Compound; Symmetry; Theory; Volume per atom [A^3/atom]; lab value
SrHBr; P4/nmm; DFT (r2SCAN); 21.8; volume = 21.99 Å³/atom (diffraction)